According to SevenNet-0 (machine-learned potential), wurtzite CuCl has an elastic constant C44 of 10.15 GPa, a Poisson's ratio (Hill average) of 0.409, a longitudinal speed of sound in a polycrystal of 4.257 km/s, a transverse speed of sound in a polycrystal of 1.672 km/s and an elastic Debye temperature of 208.5 K. Measurements on CuCl (F-43m) find a Debye temperature of 179 K. Measurements on CuCl (zincblende, F-43m) find a Poisson's ratio of 0.396 (Hill average from single-crystal stiffnesses, ultrasonic pulse), a longitudinal speed of sound of 3.512 km/s (Hill average from single-crystal stiffnesses, ultrasonic pulse) and a transverse speed of sound of 1.456 km/s (Hill average from single-crystal stiffnesses, ultrasonic pulse).